Computed values

Within DFT (PBEsol), the (100) surface plane of C2MoTa (space group Imm2) (4.4 Å film) is found to have a D(E) averaged from about 0.2 eV below to about 0.2 eV above E_F of 0.704 states/eV per atom. zinc silicon nitride (space group R3m) was studied in DFT (PBE) (remark: without LO-TO splitting), where its maximum zone-center phonon frequency (no LO-TO splitting) equals 989 cm^-1. I substituting for Te in Ga2TeSe (space group P-6m2) (25% I) was studied in PBE+D3(BJ), where its cell parameter a equals 3.916 Å, its unit-cell parameter c equals 16.41 Å, its mean distance between the dopant and its 3 nearest neighbours equals 2.940 Å and its atomic volume change ΔΩ/Ω_0 equals -0.891 %. The (001) surface plane of Al2Ga2GeO8 (space group C2/m) (7.6 Å film) was studied in MACE-MPA-0 (machine-learned potential), where its γ_surf equals 1.02 J/m². The (11-20) surface plane of ordered Hg0.8Zn0.2Te (space group R3m) (6.8 Å film) was studied in DFT (LDA), where its electron affinity equals 4.14 eV. Experimentally, GaSe (P-6m2) has an ionisation energy of 5.4 eV (ultraviolet photoemission in ultrahigh vacuum). Within PBEsol+D3(BJ), a sheet of GaSe (space group P-6m2) (1 layer) is found to have a VBM depth below vacuum of 5.65 eV. When ClFPb (P4/nmm) is measured, the volume is 20.31 Å³/atom (diffraction). Within PET-MAD-S 1.6 (machine-learned potential), matlockite (ClFPb) (space group P4/nmm) is found to have an atomic volume of 20.5 A^3/atom. Within PET-OMat-S (machine-learned potential), the (10-10) surface plane of cobalt(II) telluride (space group P63/mmc) (6.7 Å film) is found to have a γ_surf of 0.48 J/m².